First-principles data

orthorhombic GdMn2O5 was studied in r2SCAN+U, where its incompressibility equals 173 GPa.
Within r2SCAN+rVV10, orthorhombic MnSbSe2Br (space group Pnma, No. 62) is found to have a second-order elastic constant C44 of 30.2 GPa, a second-order elastic constant C55 of 21.4 GPa and a second-order elastic constant C66 of 21.7 GPa.
Within r²SCAN, cubic Ca6PtO8 (space group Fm-3m, No. 225) is found to have an energy separation between the two highest valence bands of 0.00 eV.
orthorhombic Ca2PtO4 (space group Imma, No. 74) was studied in r²SCAN, where its formation enthalpy equals -2.12 eV atom⁻¹.
Within r²SCAN, LaCo2C2 (space group I4/mmm) is found to have a density of electronic states at εF of 0.42 per eV per atom.
Within r²SCAN, cubic Sr12MgAg6 (space group Im-3, No. 204) is found to have a shear modulus of 8.5 GPa, a modulus of elasticity in tension of 22.2 GPa, a Poisson's ratio ν of 0.30, a crystal density of 3.87 g/cm3, a K of 18.9 GPa and an A^U of 0.11.
hexagonal CaAu6Zn2 (space group P6/mmm, No. 191) was studied in r²SCAN, where its worst-axis ρ0λ equals 13.7 ×10⁻¹⁶ Ω m².
Within r²SCAN, rosenhahnite (Ca3Si3O8(OH)2) is found to have an average volume per atom of 11.6 A^3/atom. Measurements on it find a volume of 11.67 Å³/atom (diffraction).
Within r²SCAN, orthorhombic tantalum monohydride (space group Cccm, No. 66) is found to have an incompressibility of 215 GPa.
SrCu3Zn2 (space group Cmcm) was studied in r²SCAN, where its average Bader charge of Sr equals 1.37 e, its average Bader charge of Cu equals -0.41 e and its average Bader charge of Zn equals -0.07 e.
Within r²SCAN, tetragonal Ni4Pt5Zn (space group P4/mmm, No. 123) is found to have an imaginary part of the interband dielectric function at 3 eV of 12 and an imaginary part of the interband dielectric function at 5 eV of 5.6.
cubic Ba2FeInO6 (space group Fm-3m, No. 225) was studied in r2SCAN+U, where its reflectance trough wavelength equals 600 nm and its reflectivity at the dip wavelength equals 8 %.
Tl3ScSb2S6 (space group C2/m) was studied in HSE06, where its computed smallest valence-to-conduction band separation at the same k-point equals 1.24 eV, its computed band gap with SOC equals 1.06 eV and its computed Eg^dir (with SOC) equals 1.09 eV.
triclinic C16H16N2OS (space group P-1, No. 2) was studied in r2SCAN+rVV10 shifted to the HSE06 gap, where its refractive index for 589 nm light polarised at an angle of 40° to the b-axis equals 1.60, its refractive index at 42° from [001] at a wavelength of 589 nm equals 2.01 and its principal refractive index at 589 nm (38° from a) equals 2.10.
beta-TiCu3 was studied in r²SCAN, where its average QTAIM atomic volume of Ti equals 9.8 Å^3 and its average QTAIM atomic volume of Cu equals 13.5 Å^3.
Within r²SCAN, hexagonal Zr5PdBi3 (space group P63/mcm, No. 193) is found to have an incompressibility of 112 GPa.
RaTcO3 (space group P63/mmc) was studied in r2SCAN shifted to the HSE06 gap, where its direct absorption edge (α = 1 μm⁻¹) equals 3.20 eV, its computed E_onset − Eg equals 0.17 eV, its direct absorption edge (α = 10 μm⁻¹) equals 3.24 eV, its α at 589 nm (direct transitions only) equals 0.00 per μm and its theoretical maximum power conversion efficiency of a 0.5 μm thick solar cell from direct absorption equals 2.7 %.
Within r²SCAN, hexagonal Mn4AlSiC2 (space group P-6m2, No. 187) is found to have a Drude plasma energy ħΩ_p of 2.94 eV, a r.m.s. Fermi speed of 3.01 ×10⁵ m/s, a ρ·λ of 19.2 ×10⁻¹⁶ Ω m², a minimum unscreened plasma frequency of 2.28 eV, a maximum plasma energy ħω_p of 3.21 eV and a figure of merit ρλ along the optimal transport axis of 16.3 ×10⁻¹⁶ Ω m².
CaLaAgSe2S (space group Cmcm) was studied in r2SCAN+rVV10, where its average Bader charge of Ag equals 0.14 e, its average Bader charge of Ca equals 1.55 e, its average Bader charge of La equals 1.82 e, its average Bader charge of Se equals -1.15 e and its average Bader charge of S equals -1.20 e.
tetragonal NdNi9In2 (space group P4/mbm, No. 127) was studied in r²SCAN, where its formation enthalpy equals -0.20 eV atom⁻¹.
orthorhombic TbPdGa (space group Pnma, No. 62) was studied in r²SCAN, where its second-order elastic constant C44 equals 43.0 GPa, its second-order elastic constant C55 equals 10.7 GPa and its second-order elastic constant C66 equals 20.0 GPa.
rhombohedral rubidium magnesium hydride (space group R-3m, No. 166) was studied in r²SCAN, where its electron effective mass in the ab plane equals 0.40 m_0 and its c-axis electron effective mass equals 0.47 m_0.
Within r²SCAN, monoclinic Ru5Ir (space group Cm, No. 8) is found to have a 4d orbital population per Ru atom (occupied states) of 7.1, a ruthenium 4d band centre (filled states only, Fermi level at zero) of -3.35 eV, a 5d orbital population per Ir atom (occupied states) of 7.8 and an iridium 5d band centre (filled states only, Fermi level at zero) of -4.10 eV.
Within r²SCAN, the 121Sb Mössbauer spectrum of Zr2SbAs (space group P63/mmc) is found to have an antimony isomer shift referenced to InSb of 1.42 mm/s, a Sb quadrupole coupling constant of 1.69 mm/s, a zz component of the Sb electric-field-gradient tensor in its principal axis system of -3.85 ×10²¹ V/m² and a (Vxx − Vyy)/Vzz at the Sb site of 0.00.
Within r²SCAN, Hf5NbSi4 (space group P4/m) (remark: metallic, and in good metals electrons carry most of the heat) is found to have a Pugh's ratio B/G of 1.44, a speed of sound (longitudinal) of 5.43 km s⁻¹, a transverse elastic wave velocity vt of 3.26 km s⁻¹, an average sound velocity of 3.61 km s⁻¹, a Debye temperature of 413 K and an amorphous limit of the lattice thermal conductivity of 0.98 W/m·K.
hexagonal ZrRhGe (space group P-62m, No. 189) was studied in r²SCAN, where its density of electronic states at εF equals 0.67 per eV per atom.
Within HSE06, tetragonal ordered SnSe0.8S0.2 (space group I4/mmm, No. 139) is found to have a computed band gap of 0.00 eV.
triclinic KAg2MnBr6 (space group P1, No. 1) was studied in r2SCAN+U+rVV10, where its effective electron mass at 4° to the [110] direction equals 1.6 m_0, its effective electron mass at 22° to the [1−10] direction equals 20 m_0 and its conduction-band effective mass at 19° from the c axis equals 39 m_0.
Within r2SCAN+rVV10, orthorhombic AgAsSe (space group Pnma, No. 62) is found to have an average QTAIM atomic volume of Ag of 23.4 Å^3, an average QTAIM atomic volume of As of 23.5 Å^3 and an average QTAIM atomic volume of Se of 28.3 Å^3.
Within r²SCAN, Y6Ru5Cu (space group Immm) is found to have an average volume per atom of 19.7 A^3/atom.
hexagonal CaScAl (space group P63/mmc, No. 194) was studied in r²SCAN, where its reflectance trough wavelength equals 440 nm and its reflectivity at the dip wavelength equals 38 %.
orthorhombic KAuSe5 (space group Ibam, No. 72) was studied in r2SCAN+rVV10, where its electron effective mass along b equals 0.20 m_0, its electron effective mass along the a axis equals 2.7 m_0 and its c-axis electron effective mass equals 33 m_0.